DFT results

orthorhombic Sr5Ag3 (#69), neutral Ag interstitial, 32-atom cell, Sr-rich | r2SCAN+D3(BJ) | energy of formation 1.00 eV
SrHfO3 (Cmcm), Ag substituting for Sr (4-fold site), 1 in 8 | optB88-vdW | cell spin magnetic moment 1 μ_B | largest single-site spin moment (m_max) 0.329 μ_B
monoclinic IrNi5 (010) (#8), 3.8 Å film | PBEsol | vacuum work function 4.69 eV
orthorhombic WP2 (#36), Ag dopant on a W site, 25% Ag | OFR2 (remark: doubtful: the average over energy may be far from the value at the Fermi level itself, and can even change the other way) | D(E) averaged from about 0.4 eV below to about 0.4 eV above E_F 0.276 states/eV per atom
hexagonal GaAl2As3 (10-10) (#186), 6.9 Å film | PBEsol | valence band maximum below the vacuum level 5.25 eV
cubic Au3Cu (#221), W dopant on an Au site, 1 in 24 | r2SCAN | substitutional energy 2.39 eV
monoclinic Pd5AuIn6 (#10), neutral C in an interstitial position, 24-atom cell, from the pure elements | LDA (remark: doubtful: it includes the strain energy of another functional's geometry) | energy of formation 3.70 eV
tetragonal TaCo2Ni (100) (#119), 3.6 Å film | PBEsol | D(E) averaged from about 0.2 eV below to about 0.2 eV above E_F 1.212 states/eV per atom | spin polarisation of the electronic states near the Fermi level 0.12 % | largest single-site spin moment (m_max) 0.785 μ_B
orthorhombic ordered Sn0.5Ge0.25Si0.25 (#40), neutral Si antisite on the Ge site, 32-atom cell, from the pure elements | HSE06 (remark: doubtful: it includes the strain energy of another functional's geometry) | energy of formation 0.17 eV
tetragonal MnNi2Zn (#123) | PBEsol | a 3.756 angstrom | c 3.288 angstrom
perovskite KZnF3 | PBEsol | a 4.058 angstrom [measured: a = 4.056 Å]
hexagonal Mn3Sn (0001) (#194), 8.5 Å film | PBEsol | D(E) averaged from about 0.2 eV below to about 0.2 eV above E_F 1.149 states/eV per atom | spin polarisation of the electronic states near the Fermi level -2.56 % | largest single-site spin moment (m_max) 2.599 μ_B